formula; symmetry; functional; result; observed
tetragonal Zn2SiO4 (zinc orthosilicate); I-42m, tetragonal; rigid-ion Morse (force field); volume per atom 12.3 Å3/atom; Zn2SiO4 (R-3): volume = 12.52 Å³/atom (diffraction)
orthorhombic Sr2IrRuFe2Ge4; C222, orthorhombic; optB88-vdW; "density of states N(E) averaged over approximately E_F ± 0.2 eV 0.774 states/eV per atom; spin polarisation near the Fermi level -56.91 %; largest local magnetic moment (spin contribution) 1.385 μB"; -
Zr2WS6; C2/m; r²SCAN+rVV10; lowest zone-center optical phonon frequency (negative if imaginary) 67.87 cm-1; -
CdZn7Te8; P3m1; DFT-r2SCAN; calculated lowest direct bandgap 1.503 eV; -
SrCl2; Pnma; DFT-HSE06; volume per atom 30.6 Å3/atom; SrCl2 (Fm-3m): volume = 28.30 Å³/atom (diffraction)
orthorhombic V3Cr2W7; Immm, orthorhombic; DFT-r2SCAN; "D_calc 14.80 g cm⁻³; average distance from each atom to its closest neighbor 2.628 Å; a 4.339 Å; b 6.142 Å; c-axis length 13.00 Å; avg. distance from W to its 8 NNs 2.661 Å"; -
orthorhombic Nb4CN3; Cmm2, orthorhombic; DFT-PBEsol; "lowest zone-center optical phonon frequency (negative if imaginary) 211.0 cm-1; electron-phonon coupling constant λ 0.223; 300 K electron mean free path 9.098 nm"; -
rhombohedral LiInS2 (lithium indium sulfide); R-3m, rhombohedral; DFT-r2SCAN; E_f -1.11 eV per atom; -